{"compound": "ordered In0.25Ga0.75Se0.5S0.5", "space_group": "No. 156", "method": "PBE+D3(BJ)", "lattice parameter a [angstrom]": 3.755, "lattice constant c [angstrom]": 15.98}
{"compound": "ordered Sc0.25Al0.75N", "space_group": "No. 221", "method": "DFT-PBE", "lattice parameter a [angstrom]": 4.218}
{"compound": "TiSiO4", "space_group": "Cmmm", "system": "V substituting for Ti, 1 in 4", "method": "DFT-PBE", "lattice parameter a [angstrom]": 6.290, "lattice constant b [angstrom]": 6.328, "lattice constant c [angstrom]": 2.791, "mean dopant-site bond length (CN = 6) [angstrom]": 1.936, "relative change in volume per atom [%]": -1.085}
{"compound": "ordered Mg0.5Cd0.25Zn0.25O", "space_group": "No. 25", "system": "substitutional bismuth impurity at the zinc site, 1/4 substitution", "method": "DFT-r2SCAN", "lattice parameter a [angstrom]": 3.113, "lattice constant b [angstrom]": 4.400, "lattice constant c [angstrom]": 6.453, "mean dopant-site bond length (CN = 6) [angstrom]": 2.403, "relative change in volume per atom [%]": 5.711}
{"compound": "orthorhombic nickel monosilicide", "space_group": "No. 62", "method": "DFT-PBEsol", "lattice parameter a [angstrom]": 5.132, "lattice constant b [angstrom]": 3.326, "lattice constant c [angstrom]": 5.537, "density [g/cm3]": 6.098, "mean nearest-neighbour distance [angstrom]": 2.265, "separation of the closest pair of atoms [angstrom]": 2.265, "experimental value": "a = 5.186, b = 3.331 Å (orthorhombic Pnma, Pnma setting, powder XRD, on the paper's own axes), density 5.86 g/cm³ (B31 (MnP type))"}
{"compound": "scandium palladium antimonide ScPdSb", "space_group": "No. 44", "system": "at a (110) biaxial strain of +0.75%, indices referred to the ordered structure's axes", "method": "DFT-PBEsol", "lattice parameter a [angstrom]": 4.424, "lattice constant b [angstrom]": 4.482, "lattice constant c [angstrom]": 6.339}
{"compound": "BiSbSeTe2", "space_group": "C2/m", "method": "PBE+D3(BJ)", "lattice parameter a [angstrom]": 19.85, "lattice constant b [angstrom]": 4.241, "lattice constant c [angstrom]": 7.362, "density [g/cm3]": 7.180, "mean nearest-neighbour distance [angstrom]": 3.002, "cell angle beta (conventional cell) [°]": 97.02}
{"compound": "calcium aluminum silicide CaAl2Si2", "space_group": "No. 164", "system": "substitutional gallium impurity at the aluminum site, 25% Ga doping", "method": "DFT-PBEsol", "lattice parameter a [angstrom]": 4.130, "lattice constant c [angstrom]": 6.964, "mean dopant-site bond length (CN = 4) [angstrom]": 2.516, "relative change in volume per atom [%]": -0.295}
{"compound": "GeSiN2O", "space_group": "No. 4", "method": "DFT-PBEsol", "lattice parameter a [angstrom]": 5.372, "lattice constant b [angstrom]": 4.987, "lattice constant c [angstrom]": 5.390, "density [g/cm3]": 3.726, "mean nearest-neighbour distance [angstrom]": 1.699, "cell angle beta (conventional cell) [°]": 116.7}
{"compound": "ordered NbW0.5Mo0.5O4", "space_group": "No. 47", "system": "substitutional arsenic impurity at the oxygen site (next to 1 Nb and 2 W), 4.17% As doping", "method": "DFT-PBEsol", "lattice parameter a [angstrom]": 2.846, "lattice constant b [angstrom]": 6.912, "lattice constant c [angstrom]": 7.125, "mean dopant-site bond length (CN = 3) [angstrom]": 2.369, "relative change in volume per atom [%]": 3.358}
{"compound": "Ta3Ge4Si2", "space_group": "No. 21", "method": "DFT-PBEsol", "lattice parameter a [angstrom]": 4.889, "lattice constant b [angstrom]": 8.461, "lattice constant c [angstrom]": 6.680, "density [g/cm3]": 10.69, "mean nearest-neighbour distance [angstrom]": 2.603, "avg. distance from Ta to its 10 NNs [angstrom]": 2.752}
{"compound": "titanium niobium nitride Ti2NbN3", "space_group": "No. 164", "system": "substitutional carbon impurity at the nitrogen site (next to 6 Ti), 1/12 substitution", "method": "DFT-PBE", "lattice parameter a [angstrom]": 3.039, "lattice constant c [angstrom]": 7.540, "mean dopant-site bond length (CN = 6) [angstrom]": 2.126, "relative change in volume per atom [%]": 0.490}